Simulation summary

LMBJ gives CaO (shear strain of +4.5% between the [110] and [001] directions) a calculated band gap of 5.4 eV. When unstrained CaO (Fm-3m) is measured, the band gap is 7.0 eV.
DFT-LDA gives ZnGeIn₄O₈ (#160) a volume of 13 Å³/atom.
SevenNet-l3i5 (machine-learned potential) predicts that InGa₂Al₂N₅ (#160) has a shear modulus (Hill average) of 81.51 GPa, a Young's modulus (Hill average) of 209.4 GPa, an elastic constant C11 of 300.6 GPa, an elastic constant C12 of 106.8 GPa, an elastic constant C13 of 75.45 GPa and an elastic constant C33 of 340.5 GPa.
DFT-LDA predicts that Pt₂IBr₃ (#1) (-1% (001) biaxial strain) has a calculated band gap of 1.1 eV.
HSEsol predicts that Hf₄ZrN₄ (#87) has a density of states within about 0.2 eV of the Fermi level of 0.320 states/eV per atom.
LAK predicts that TiCu5Sb (P4/mmm) has a volume of 16 Å³/atom.
SevenNet-l3i5 (machine-learned potential) gives Ba₂WO₄ (#139) (remark: doubtful: it relaxed to a cell whose proportions differ from the given one's by over 8%) a bulk modulus of 84 GPa.
r2SCAN meta-GGA predicts that ferroelectric orthorhombic HfO₂ (shear strain of +2.4% between the [100] and [010] directions) has a mean distance to the nearest neighbour of 2.059 Å, a shortest distance from Hf to its first shell of neighbours of 2.024 Å and a longest distance from Hf to its first shell of neighbours of 2.258 Å.
PET-MAD-S 1.6 (machine-learned potential) predicts that ScAgSSe (#160) (remark: without LO-TO splitting) has a top optical phonon of 342 cm-1.
DFT (PBEsol) predicts that ScGaAl₂N₄ (#65) (uniaxial ε_[100] = +2.4%, ε_⊥ = 0) has an energy relative to the unstrained cell of 7.526 meV/atom and a uniaxial stress, positive in tension of 10.60 GPa.
DFT (PBEsol) predicts that Ti6InSi (P-6m2) has a phonon-limited resistivity at 300 K of 124 μΩ cm.
PBEsol+SOC predicts that TaNi₂Si₂ (#139) (under 10 GPa) has a density of states within about 0.2 eV of the Fermi level of 0.491 states/eV per atom.
HSE06 hybrid DFT predicts that NiCu₂ (#164) (ε_[112̄0] = +0.75%, uniaxial) has a volume of 11 Å³/atom.
HSE06 hybrid DFT predicts that wurtzite CdS (ε_[112̄0] = -2%, uniaxial) has a calculated smallest direct gap of 1.934 eV. Experiment gives unstrained CdS (P63mc) a band gap of 2.42 eV.
PET-OMat-S (machine-learned potential) gives Sc₃Tl₂InTe₆ (#12) a bulk modulus of 32 GPa.
r2SCAN+SOC gives SrCa2Cd (P4mm) an energy of formation of -0.2 eV/atom.
DFT (PBEsol) gives MgCd₄S₅ (#119) a static permittivity of 9.
HSE06 hybrid DFT predicts that Cd₂SnS₂Se (#156) (in the Pb₂SnS₂Se lattice) (remark: doubtful: a control may not isolate what it is meant to, or may not be quite as described) has a calculated smallest direct gap of 0.953 eV.
HSE06 hybrid DFT gives Ti5Zr (P-62m) (on the lattice of Ti5Ta) a density of states within about 0.2 eV of the Fermi level of 0.608 states/eV per atom.
HSE06 hybrid DFT gives YTiCu₂ (#123) a calculated band gap of 0.0 eV.
BEEF-vdW gives CdZn₃TeSe₃ (#6) a lowest optical phonon at the zone centre (negative if imaginary) of 41.70 cm⁻¹.
rSCAN predicts that CaAlSi (#129) (remark: doubtful: it includes the strain energy of another functional's geometry) has an energy of formation of -0.4 eV/atom.
BEEF-vdW gives Sr₂MgCdAl₈ (#71) a density of states within about 0.4 eV of the Fermi level of 0.476 states/eV per atom and an energy of mixing from SrMgAl4 and SrCdAl4 in the P6/mmm structure of 0.203 meV/atom.
WC predicts that Hf4CO (P2/m) has a density of states within about 0.2 eV of the Fermi level of 0.794 states/eV per atom.